Calculated properties

aluminum nitride (AlN) | MACE-MPA-0 (machine-learned potential) | volume 10.7 Å3/atom; vs experimental value: volume 10.43 Å³/atom (diffraction)
tantalum nickel boride (Ta3Ni4B7) [Cmcm, orthorhombic] | PBE | volume 9.4 Å3/atom